First-principles data

L10 FePt (P4/mmm), +3% uniaxial strain along [100] by r2SCAN+rVV10 → net magnetic moment μ 1.81 Bohr magnetons per atom; vs experiment: unstrained FePt (P4/mmm): net moment = 1.7 μB/atom
AgZn2InO4 (I-42m, #121) by DFT (r2SCAN) → lowest zone-center optical phonon frequency (negative if imaginary) 50.50 1/cm
Pd3InSnSe2 (R-3m, #166) by DFT (LDA) → mean atomic volume 18.7 Å³/atom
CoNiCuSn2 (P3m1), +2% biaxial strain in the (11-20) plane, other dimensions held by CHGNet 0.3.0 (machine-learned potential) → elastic strain energy 9.066 meV/atom, average in-plane stress (σ_xx + σ_yy)/2 (tensile > 0) 4.194 GPa
PdAg5 (Cmmm), +2.4% biaxial strain in the (100) plane, other dimensions held by optB88-vdW → electronic DOS in a window of about ±0.2 eV centered on the Fermi energy 0.264 states/eV per atom
K2AuH5 (I4mm, #107) by DFT-PBEsol → mean atomic volume 16.9 Å³/atom
CoPdGe4 (R-3m, #166), ε_biax = -3% in the (0001) plane, all other strains zero by DFT (r2SCAN) → lowest zone-center optical phonon frequency (negative if imaginary) 63.85 1/cm
K4H2ClBr (P2/m, #10), under biaxial strain of +3% in the (001) plane by PBEsol+D3 → mean atomic volume 28.3 Å³/atom
In4AlAs5 (I-4m2, #119) by MACE-MPA-0+D3(BJ) (machine-learned potential) (remark: without LO-TO splitting) → highest optical phonon frequency at Γ 332 1/cm
Co2PtAl3 (P4/mmm, #123) by PBEsol+DMFT → largest persistent d-electron local moment in the paramagnet 0.119 μ_B, largest instantaneous d-shell magnetic moment 1.317 μ_B, quasiparticle mass enhancement 1/Z 1.264
Mg2SnGeAsP3 (P1, #1) by DFT-PBEsol → mean atomic volume 24.0 Å³/atom
Fe5Al4Si (P4/mmm, #123) by DFT-PBEsol → lowest zone-center optical phonon frequency (negative if imaginary) 113.8 1/cm